Q: What does DFT-r2SCAN give for SrAuCuGe2 [I-4m2] (+1.5% biaxial strain in the (001) plane)?
A: The DOS within ~0.2 eV of EF is 0.305 states/eV per atom, the energy difference ΔE with respect to the unstrained lattice is 3.496 meV/atom and the average in-plane stress (tensile positive) is 1.870 GPa.

Q: What does r2SCAN+D3(BJ) give for In3AlSe6 [Cm]?
A: The lattice parameter along the a axis is 6.876 Å, the unit-cell parameter b is 3.922 Å, the length of lattice vector c is 19.30 Å, the D_calc is 5.429 g cm⁻³, the nearest-neighbor distance averaged over all atoms is 2.553 Å and the interaxial angle β in the conventional cell is 96.69 deg.

Task: estimate the PBEsol+D3 result for Cd3Se2Te [P3m1].
Answer: E_form -0.42 eV atom⁻¹

Task: estimate the r2SCAN+rVV10 result for TiNbAl6 [P4/mmm].
Answer: DOS within ~0.2 eV of EF 0.268 states/eV per atom

Q: What does DFT-r2SCAN give for skutterudite cobalt triantimonide (0.5 GPa)?
A: The mean atomic volume is 23.1 Å^3/atom.
In the lab, CoSb3 (Im-3) at ambient pressure shows a volume of 23.69 Å³/atom (diffraction).

Task: estimate the DFT-r2SCAN result for ordered Cs0.5Na0.5InBr2 [P2/m].
Answer: mean atomic volume 37.7 Å^3/atom

Task: estimate the PET-OMAD-S (machine-learned potential) result for TiAl4 [I4/mmm].
Answer: K0 84 GPa

Task: estimate the DFT-PBEsol result for V3MoW [Cmcm].
Answer: E_form -0.09 eV atom⁻¹

Q: What does DFT-r2SCAN give for Rb2MoI4Br2 [I4/mmm]?
A: The E_form is -1.22 eV atom⁻¹.

Q: What does DFT-PBEsol give for La4Rh4PbSi3 [I4mm]?
A: The second-order elastic constant C33 is 82.30 GPa, the second-order elastic constant C44 is 21.52 GPa, the ν_VRH is 0.300, the speed of sound (longitudinal, polycrystalline) is 3.769 km/s, the isotropic aggregate VS is 2.014 km/s and the ΘD (elastic) is 240.5 K.

Q: What does DFT-HSE06 give for ordered In0.25Ga0.25Al0.5N [R3m] ((0001) biaxial strain, ε = -2.4%)?
A: The calculated direct band gap is 2.062 eV.

Q: What does DFT-HSE06 give for ordered Sc0.5In0.25Ga0.25N [R3m]?
A: The calculated direct band gap is 2.603 eV.

Task: estimate the r2SCAN+D3(BJ) result for arsenic(III) selenide [C2/m] (-1.5% axial strain in the [100] direction).
Answer: lattice parameter along the a axis 13.43 Å, unit-cell parameter b 3.736 Å, length of lattice vector c 9.502 Å, D_calc 5.411 g cm⁻³, nearest-neighbor distance averaged over all atoms 2.484 Å and shortest As–neighbor distance in the first coordination shell 2.416 Å
Measurements on As2Se3 (C2/m) find a = 13.37, b = 3.73, c = 9.31 Å (powder, diffraction, on the paper's own axes). Measurements on unstrained As2Se3 (amorphous) find a density of 4.65 g/cm³.

Q: What does r2SCAN+D3(BJ) give for Sr2TeI2 [P-3m1] (remark: without LO-TO splitting)?
A: The maximum zone-center phonon frequency (no LO-TO splitting) is 154 1/cm.

Task: estimate the DFT-r2SCAN result for Mg5ZnTe6 [P-31m] (+1% axial strain in the [0001] direction).
Answer: lowest q = 0 optical phonon frequency ν_opt (minus sign if imaginary) 38.04 1/cm

Q: What does DFT-PBEsol give for CsRb2ReO4 [I-4] ((001) biaxial strain, ε = +1.6%)?
A: The energy difference ΔE with respect to the unstrained lattice is 1.724 meV/atom and the average in-plane stress (tensile positive) is 0.797 GPa.